First-principles data

r²SCAN+rVV10 gives Mg3CdS4 in P-43m an energy of formation of -1.43 eV/atom. HSE06 with spin-orbit coupling gives BiInTe2 in R-3m a band gap by HSE06 with spin-orbit coupling of 0.13 eV and an inversion energy by HSE06 (negative if inverted) of 0.58 eV. HSE06 predicts that Ba2LuAgO4 in P4/mmm has a computed band gap of 2.91 eV. PBEsol predicts that Sr8Hf7VN16 in C2/m has a shear modulus of 121 GPa and a Young's modulus of 292 GPa. r²SCAN+rVV10 gives Zr3SiO in Cmcm a shear modulus of 94 GPa and a Young's modulus of 238 GPa. LDA predicts that Cu24Al7Pb in Imm2 has an energy of formation of -0.14 eV/atom. r2SCAN gives the (010) surface of CaTi2N3 in Immm (remark: on (010), C next to Ca, H to N) an energy of CH4's fragments side by side in r2SCAN of 0.88 eV. r²SCANh predicts that the neutral point defect V_N in Mg2GaPN4 in Pmn2_1 has a change of the net moment by a vacancy of 1 μB. RPBE predicts that a Mo5GeB2(001) slab in I4/mcm has an adsorption energy of O by RPBE of -1.478 eV. r²SCAN+rVV10 gives an olivine-type LiScGeO4(010) slab (remark: about 0.7 eV less on a face of like energy) a semilocal electron affinity of 2.52 eV and a semilocal ionisation energy of 7.27 eV. r2SCAN gives La2Ni12P7 in P-6 a volume of 12.8 Å³/atom. r²SCAN+U gives Co3Cr4(PO4)6 in P-1 a bulk modulus of 145 GPa. r2SCAN gives La5B2N6 in C2/m a volume of 15.6 Å³/atom. Experimentally, La5B2N6 (C2/m) has a volume of 15.60 Å³/atom (diffraction). r2SCAN gives Ba7Sr8NiO16 in C2/m a computed band gap of 1.54 eV. optB86b-vdW gives Bi4CdTe7 in P-3m1 an energy of formation of -0.24 eV/atom. HSE06 gives AgGaTeSe in Cc (carriers: holes) a hole mass in HSE06, in the lightest direction of 0.24 mₑ, a hole mass in HSE06, in the heaviest direction of 0.62 mₑ, an assured density-of-states mass of the holes in HSE06 of 0.40 mₑ, a complexity factor of the holes in HSE06 of 1.0, an assured complexity factor of the holes in HSE06 of 1.0 and a least vertical distance from the holes' band to the next, near its edge, in HSE06 of 0.14 eV. r2SCAN predicts that a BaRh6B4(11-20) slab in P6/mmm has a surface energy of 1.47 J/m2. r2SCAN gives a Cu2CdSnTeSe3(10-1) slab in Cm a surface energy of 0.39 J/m2. r2SCAN gives an ErPt(001) slab in Pnma a work function of 3.32 eV. HSE06 (on a learned potential's structures, which DFT didn't relax again where its forces were small, with any size correction from that potential's own relaxations, and in HSE06's lattice) predicts that CrTiSbO6 in P4_2nm has a migration barrier for interstitial Cu along the easiest path, by HSE06 of 1.057 eV. r2SCAN gives Er2C2Se in C2/c a volume of 17.5 Å³/atom. r²SCAN+rVV10 predicts that NaGaP in C2/m has an energy of formation of -0.46 eV/atom. RPBE gives the (100) surface of In5Se8 in F-43m (remark: relaxed again to a volume 11% larger than its try's) an adsorption energy of H by RPBE of -0.50 eV. r2SCAN gives Ba5Sc6O14 in Cmc2_1 (remark: without LO-TO splitting) a top optical phonon of 727 cm-1. r2SCAN gives Ag7Al3 in C2/m an adsorption energy of O by r2SCAN of -1.268 eV, an adsorption energy of OOH by r2SCAN of 2.81 eV and an adsorption energy of O less that of OOH by r2SCAN of -4.08 eV. r2SCAN predicts that Ac5GaTe4 in I4/m has a volume of 37.8 Å³/atom. r2SCAN gives hcp La in P63/mmc (no spin) an energy of formation of 0.03 eV/atom. r2SCAN predicts that Fe6GeSi in P4/mmm has an energy of the cheapest swap of two unlike atoms of 0.03 eV. r2SCAN gives an Y2PdAl(110) slab in P4/mmm a surface energy of 1.20 J/m2. PBEsol gives orthorhombic CaNbO3 an energy of formation of -2.90 eV/atom. optB86b-vdW predicts that a 1T-TiSe2(0001) slab has a surface energy of 0.22 J/m2. r2SCAN gives a TiNb2AlC2(10-10) slab in P6_3/mmc a surface energy of 2.16 J/m2.